Calculated properties

| formula | space group | system | theory | remark | result | expt. |
|---|---|---|---|---|---|---|
| CdZn₂Se₃ | P3m1, trigonal | - | PBE+D3 | - | mean electron mass 0.08 electron masses | - |
| Hf2Ta3NbN6 | P-6m2 | - | SevenNet-l3i5 (machine-learned potential) | - | volume 11 Å³ per atom | - |
| hexagonal BaTiO3 | P63/mmc | +1% uniaxial strain along [1-100] | PET-MAD-S 1.6 (machine-learned potential) | - | lowest optical phonon at the zone centre (negative if imaginary) -139.5 cm⁻¹ | - |
| ZrSiCSn | Pmm2, orthorhombic | - | DFT (PBE) | - | energy of formation 0.4 eV per atom | - |
| L10 CuNi | - | uniaxial strain ∥ [100]: +2% | PET-MAD-S 1.6 (machine-learned potential) | without LO-TO splitting | top optical phonon 289 cm⁻¹ | - |
| RhSn | P6₃/mmc, hexagonal | - | DFT (PBE) | - | density of states at the Fermi level 0.361 states/eV per atom; mean Fermi velocity 7.952 10⁵ m/s | - |
| PtNiGe₂ | Pmc2₁, orthorhombic | +3.6% equibiaxial strain in (001) | DFT (PBE) | - | lattice constant a 3.727 Å; lattice constant b 6.279 Å; lattice constant c 5.397 Å; density 10.49 g/cm³; mean distance to the nearest neighbour 2.445 Å; shortest distance from Ge to its first shell of neighbours 2.431 Å | - |
| Sr₆N₂BiSb | Fm3̄m, cubic | - | PET-OMAD-S (machine-learned potential) | - | lowest optical phonon at the zone centre (negative if imaginary) 35.43 cm⁻¹ | - |
| Al₂TeSe | R3m, rhombohedral | - | PET-OMAD-S+D3(BJ) (machine-learned potential) | without LO-TO splitting | top optical phonon 440 cm⁻¹ | - |
| ZrSSe | P3m1, trigonal | at the lattice parameters of SnSSe | HSE06 hybrid DFT | - | calculated smallest direct gap 1.900 eV | - |
| Y₂Al₃BN₆ | Cm, monoclinic | at a pressure of 3 GPa | HSEsol | - | calculated smallest direct gap 3.365 eV | - |
| Pt₂PdNiGe₄ | Pm, monoclinic | - | PET-OMat-S (machine-learned potential) | without LO-TO splitting | top optical phonon 247 cm⁻¹ | - |
| In₂GaP₃ | P3m1, trigonal | - | GW (G₀W₀@PBE) | - | calculated band gap 1.2 eV | - |
| Cu₂OSe | P4̄m2, tetragonal | - | DFT (PBE) | - | density of states within about 0.2 eV of the Fermi level 0.442 states/eV per atom; mean Fermi velocity 4.627 10⁵ m/s | - |
| Ba₃SrSi₈ | R32, rhombohedral | +1.6% equibiaxial strain in (112̄0) | DFT (PBEsol) | - | lattice constant c 11.70 Å; density 4.053 g/cm³; mean distance to the nearest neighbour 2.718 Å; shortest distance from Sr to its first shell of neighbours 3.263 Å; longest distance from Sr to its first shell of neighbours 3.372 Å; strain normal to the (11-20) plane -0.892 % | - |
| AlBAs₂ | P6̄m2, hexagonal | - | r2SCAN+D3(BJ) | doubtful: it relaxed to a cell whose proportions differ from the given one's by over 8% | calculated band gap 0.3 eV | - |
| germylene | P2₁2₁2₁, orthorhombic | - | rev-vdW-DF2 | - | calculated band gap 1.1 eV | - |
| TaW₃N₄ | Amm2, orthorhombic | +2% equibiaxial strain in (001) | DFT (PBE) | - | calculated band gap 0.0 eV | - |
| In₃Ga₂N₂As₃ | R3m, rhombohedral | - | DFT (PBE) | - | calculated band gap 0.0 eV | - |
| CuGa₄ | Im3̄m, cubic | - | DFT (PBE) | - | calculated band gap 0.0 eV | - |
| InAlPSb | Pmm2 | +0.75% biaxial strain in the (010) plane | DFT (PBE) | - | calculated band gap 0.2 eV | - |
| rutile germanium dioxide | P4₂/mnm, tetragonal | -1% equibiaxial strain in (001) | HSE06 hybrid DFT | - | calculated smallest direct gap 3.294 eV | unstrained GeO2 (rutile, P42/mnm): band gap = 4.68 eV (10 K, optical absorption) |
| Ti3C2Ge | P63/mmc | +1.5% biaxial strain in the (0001) plane | DFT (PBE) | - | density of states within about 0.4 eV of the Fermi level 0.311 states/eV per atom | - |
| Nb₃AsP₂ | Fdd2, orthorhombic | - | optB88-vdW | - | volume 17 Å³ per atom | - |
| LuGa3O6 | Cm | - | RPBE | - | calculated smallest direct gap 2.440 eV | - |
| tin nitride | I4̄3d, cubic | - | HSE06@PBE | - | calculated smallest direct gap 0.623 eV | Sn3N4 (γ, spinel, Fd-3m): band gap = 1.6 eV (direct, approximate) |
| Pb₅SSeTe₃ | I4mm, tetragonal | uniaxial strain ∥ [001]: +1.6% | DFT (PBE) | - | volume 33 Å³ per atom | - |
| Ru | Fm-3m | - | DFT (PBE) | - | density of states within about 0.2 eV of the Fermi level 1.113 states/eV per atom; mean Fermi velocity 6.665 10⁵ m/s; shear modulus (Hill average) 183.7 GPa; Young's modulus (Hill average) 459.0 GPa; elastic constant C11 469.2 GPa; elastic constant C12 223.1 GPa | Ru (P63/mmc): shear modulus = 172.6 GPa; Ru (hcp, P63/mmc): Young's modulus = 432 GPa |
| Ta₃Al₅ | P4/mmm, tetragonal | - | DFT (PBEsol) | - | volume 16 Å³ per atom | - |
| ScInO₃ | R32, rhombohedral | - | DFT (PBE) | - | elastic constant C33 225.2 GPa; elastic constant C44 66.27 GPa; Poisson's ratio (Hill average) 0.319; longitudinal speed of sound in a polycrystal 6.807 km/s; transverse speed of sound in a polycrystal 3.507 km/s; elastic Debye temperature 501.8 K | - |
| Co3ZnF8 | P2/m | - | DFT (PBEsol) | doubtful: the gap is so narrow that the bands may be inverted | hole mass (harmonic mean over directions) 5.947 m_e | - |
| bcc indium | - | - | r2SCAN meta-GGA | - | volume 27 Å³ per atom | In (I4/mmm): volume = 26.14 Å³/atom (diffraction) |